Simulation summary

Crystal & Space group & Method & Remark & Result & experiment \\
\hline
cubic Ba$_{2}$SrRhSe$_{6}$ & Fm-3m, cubic & BLYP & - & net spin moment 0.00 μB/atom & - \\
Pd8TeS & P-4 & r²SCAN & - & unit-cell edge length a 5.293 Å; c 5.721 Å; crystal density 10.48 g/cc; nearest-neighbor distance averaged over all atoms 2.429 Å; minimum first-shell distance around Pd 2.398 Å; distance from Pd to its farthest first-shell neighbor 2.568 Å & - \\
rhombohedral In$_{2}$Al$_{5}$As$_{4}$P$_{3}$ & R3m, rhombohedral & HSE06 & - & calculated VBM–CBM gap 1.44 eV & - \\
Cd3PbTe4 & P-43m & WC & - & volume 36.9 Å^3/atom & - \\
hexagonal Sn$_{4}$C$_{2}$AsSe & P-6m2, hexagonal & vdW-DF3-opt1 & doubtful: it includes the strain energy of another functional's geometry & formation energy per atom 0.56 eV atom⁻¹ & - \\
MgSnPSb & I212121 & GGA-PBEsol & - & direction-averaged hole mass m$_{h}$ (harmonic mean) 0.144 m_e & - \\
MoZn2Cu & I4/mmm & r²SCAN & - & volume 13.8 Å^3/atom & - \\
hexagonal WC & P-6m2 & r²SCAN & - & elastic stiffness constant C$_{33}$ 992.9 GPa; elastic stiffness constant C$_{44}$ 314.2 GPa; ν$_{VRH}$ 0.205; longitudinal wave velocity of the polycrystalline aggregate 7.173 km/s; transverse acoustic velocity v$_{T}$ in polycrystalline form 4.368 km/s; elastic Debye temperature θ$_{D}$ 656.8 K & C33 972 GPa (single crystal), C44 328 GPa (single crystal, ultrasonic pulse-echo), Poisson's ratio 0.22 (hexagonal), longitudinal speed of sound 6655 m/s, transverse speed of sound 4.4 km/s (ceramic, 98.5% dense, sound velocity measurement), Debye temperature 493 K (hexagonal, calorimetric, computed per mole of metal atoms only, low-temperature specific heat) \\